- Mo$_2$W$_2$TaC$_5$ (space group P$\bar{6}$m2), P-6m2 order with 13% unlike pairs: PET-MAD-S 1.6 (machine-learned potential) formation energy -0.25 eV per atom
- HfV$_2$Si (space group Fm$\bar{3}$m), +2% uniaxial strain along [001]: DFT (PBEsol) (remark: doubtful) volume 14.4 Å³ per atom
- WO3 (space group Pm-3m), +0.8% uniaxial strain along [001]: SevenNet-l3i5 (machine-learned potential) lowest optical phonon at the zone centre (negative if imaginary) -177.0 cm⁻¹
- ScTeCl, ultrathin sheet, +1% biaxial strain in its plane: PET-MAD-S 1.6 (machine-learned potential) energy relative to the unstrained cell 1.392 meV/atom, mean in-plane stress, positive in tension 0.485 N/m
- YLa$_3$O$_6$ (space group Cm): DFT (PBEsol) lattice constant a 13.63 Å, lattice constant b 3.857 Å, lattice constant c 6.644 Å, density 6.539 g/cm³, mean distance to the nearest neighbour 2.326 Å, β of the conventional cell 118.9 °
- tetragonal perovskite TiBaO$_3$, +1.6% biaxial strain in the (100) plane: rigid-ion Morse (force field) (remark: doubtful) volume 13.0 Å³ per atom [expt.: unstrained TiBaO3 (P4mm): volume = 12.85 Å³/atom (diffraction)]
- V$_2$Ti$_2$S$_7$Se (space group Pm): PBE+D3(BJ) density 3.910 g/cm³, mean distance to the nearest neighbour 2.386 Å, lattice constant a 5.608 Å, lattice constant b 3.239 Å, lattice constant c 11.72 Å, β of the conventional cell 90.08 °
- orthorhombic SnTi$_3$, +2% uniaxial strain along [010], other dimensions held: r2SCAN meta-GGA density of states within about 0.2 eV of the Fermi level 0.867 states/eV per atom, energy relative to the unstrained cell 3.570 meV/atom, uniaxial stress, positive in tension 3.761 GPa
- Mg3ZnO4 (space group Pmmm), +2.25% shear strain between [001] and [100]: DFT (PBE) mean electron effective mass 0.30 electron masses
- Ti$_2$ZrHfSi$_4$ (space group Pm), +0.75% biaxial strain in the (010) plane: DFT (PBEsol) longest distance from Hf to its first shell of neighbours 2.864 Å, strain normal to the (010) plane -0.562 %
- beta-Pd$_3$Mg: DFT (PBEsol) volume 14.9 Å³ per atom
- In$_3$P$_2$Sb (space group Imm2): r2SCAN+rVV10 calculated smallest direct gap 0.365 eV